HSE gives monoclinic La2YIn3Se6 in C2/m a mean electron mass of 0.62 electron masses.
HSE gives CaSnO3 in R-3 (+0.75% shear strain between [0001] and [1-100]) a mean electron mass of 0.38 electron masses.
HSE predicts that cubic ScGaBr6 in Fm-3m (remark: doubtful) has a hole mass (harmonic mean over directions) of 1.001 m_e.
MACE-MPA-0 (machine-learned potential) predicts that trigonal TlPtSbO6 in P312 has a bulk modulus of 92 GPa.
r²SCAN predicts that monoclinic MnCoPt6Ni6 in Cm has a density of states within about 0.4 eV of the Fermi level of 0.824 states/eV per atom, a spin polarisation near the Fermi level of -50.76 % and a largest spin moment on one atom of 3.815 μB.
GGA-PBEsol gives orthorhombic SnPtO4 in Cmmm a computed band gap of 0.00 eV.
rev-vdW-DF2 predicts that trigonal Zr2SnS6 in P-3m1 has an energy of formation of -1.31 eV per atom.
r²SCAN gives orthorhombic Mn2Ni5Si in Pbam a lattice constant a of 4.969 Å, a lattice constant b of 9.821 Å, a lattice constant c of 3.710 Å, a density of 7.913 g/cm³ and a mean distance to the nearest neighbour of 2.420 Å.
HISS predicts that Rh6PdCu in C2/m (+1.5% biaxial strain in the (001) plane, other dimensions held) has a density of states within about 0.4 eV of the Fermi level of 0.801 states/eV per atom.
GFN1-xTB (tight binding) predicts that monoclinic ordered Ga0.4Al0.6P in Cm (-0.75% uniaxial deformation along [100]) has a volume of 21.7 Å³ per atom.
DFT-LDA predicts that orthorhombic Ag2CdSiSeTe3 in Aem2 (ordered Cm structure with 42% unlike-atom pairs) (remark: doubtful: it includes the strain energy of another functional's geometry) has an energy relative to the Cm order with 50% unlike pairs of 1.118 meV/atom.
GGA-PBEsol predicts that orthorhombic YSc2Ge4 in Immm (cell parameters taken from YSc2Si4) has a mean distance to the nearest neighbour of 2.543 Å and a mean distance from the Ge site to its first shell of neighbours of 2.440 Å.
r²SCAN gives rhombohedral PbHg2Zn2Se5 in R3m a density of 6.682 g/cm³, a mean distance to the nearest neighbour of 2.591 Å, a lattice constant a of 4.196 Å, a lattice constant c of 55.44 Å and a mean distance from the Pb site to its 4 nearest neighbours of 2.937 Å.
r²SCAN gives monoclinic MgSbTe2I in C2/m a volume of 33.6 Å³ per atom.
GGA-PBEsol predicts that tetragonal FeCo3 in P4/mmm (remark: not the ground state) has a density of 9.368 g/cm³, a mean distance to the nearest neighbour of 2.430 Å, a lattice constant a of 3.450 Å, a lattice constant c of 6.929 Å and a mean distance from the Co site to its 12 nearest neighbours of 2.443 Å.
GGA-PBEsol predicts that Ru3CoCu6Al2 in Cm (+3% uniaxial strain along [010]) has a net moment of 0.17 μB per atom.
When Ba0.5Sr0.5TiO3 (alloy, Pm-3m) is measured, the optical gap is 3.96 eV (film). GW (G₀W₀@PBE) gives BaSrTi2O6 in Pmm2 a computed band gap of 3.86 eV.
HSE gives tetragonal Au2ZnSnS4 in I-42m (cell parameters taken from Ag2ZnSnS4) a computed smallest direct gap of 0.337 eV.
PET-OMat-S (machine-learned potential) predicts that rhombohedral Mo2CrMn3 in R-3m has a volume of 12.5 Å³ per atom.
In the lab, unstrained Li3Sb (P63/mmc) shows a volume of 19.88 Å³/atom (diffraction). PET-MAD-S 1.6 (machine-learned potential) predicts that hexagonal Li3Sb in P63/mmc (+3.6% (0001) biaxial strain) has a volume of 21.1 Å³ per atom.
GGA-PBEsol predicts that orthorhombic La2PtCuAl4 in Amm2 has a bulk modulus of 84 GPa.
GGA-PBEsol gives tetragonal Ti3Ga in I4/mmm an energy of formation of -0.34 eV per atom.
GGA-PBEsol predicts that orthorhombic BaSe2Mo2O11 in Cmc21 (+2.25% (010) biaxial strain) has a longest distance from Mo to its first shell of neighbours of 2.205 Å and a strain normal to the (010) plane of -2.708 %.
HSE gives tetragonal BaMg2Au2 in I4/mmm (+1.5% uniaxial deformation along [001]) a density of states within about 0.2 eV of the Fermi level of 0.365 states/eV per atom.